C14 MgZn$_2$; DFT (r2SCAN); volume 16 Å³/atom [observed: volume = 16.23 Å³/atom (diffraction)]
Al2 Ca2 Dy2 Ni1 O11 Sr2 (C2/m); DFT (r2SCAN) (remark: 4f moments left out); largest atomic moment 1.52 μB; magnetisation 0.00 T; lead of parallel spins over the best other order -112 meV per magnetic atom
Al1 Au3 Cu1 Ga3 Te8 (P-4); r2SCAN+rVV10; volume 29 Å³/atom
Mg2Pt3O8 (P63mc); DD-r2SCANH with spin-orbit coupling; calculated band gap 3.3 eV
ordered Ba$_{0.5}$Sr$_{0.5}$O (Fd-3m), gap: G0W0; the Bethe-Salpeter equation (on r2SCAN's bands); binding energy of the lowest singlet exciton by the Bethe-Salpeter equation 0.466 eV; height of the first bright exciton above the lowest singlet 28 meV; total oscillator strength of the first bright exciton 0.61 per nm³; best-polarised oscillator strength of the first bright exciton 0.6 per nm³; height of the lowest singlet exciton above the lowest triplet 35.8 meV
MnO2 (Pbcn); r2SCAN+U; volume 9 Å³/atom [observed: MnO2 (P42/mnm): volume = 9.25 Å³/atom (diffraction)]
Ba3 Bi2 O6 (I4/mmm); DFT (r2SCAN); bulk modulus 78 GPa
Cu5 O4 Rb3 (P2$_1$/c); r2SCAN+U; density 4.27 g/cm³
Co2 Cs2 Pt1 Te6 (P2$_1$/c); DFT (PBEsol); shear modulus 14 GPa; Young's modulus 37 GPa
bixbyite-type bismuth oxide; DFT (r2SCAN); density 9.02 g/cm³; energy above competing phases 114 meV/atom; cohesive energy 3.79 eV/atom [observed: Bi2O3 (P21/c): cohesive energy = 1735.6 kJ/mol (298 K, enthalpy of atomisation at 298.15 K); Bi2O3 (α, P21/c): density = 9.4 g/cm³ (X-ray density)]
Au1 Cu2 Nb1 Te4 (P-42m); r2SCAN+rVV10; density 7.13 g/cm³; energy above competing phases -7 meV/atom; cohesive energy 3.92 eV/atom
CoGe$_2$ (cobalt digermanide) (Fm-3m), spin-orbit: if heavy; DFT (r2SCAN); logarithmic mean energy of the phonons that couple in r2SCAN, with any correction for spin-orbit coupling 15.6 meV; London penetration depth without defects in r2SCAN, with any correction for spin-orbit coupling 43 nm; coherence length without defects in r2SCAN, with any correction for spin-orbit coupling 304 nm; spread of the superconducting gap over the Fermi surface in r2SCAN, with any correction for spin-orbit coupling 62 %; product of λ and the phonons' mean square energy in r2SCAN, with any correction for spin-orbit coupling 200 meV²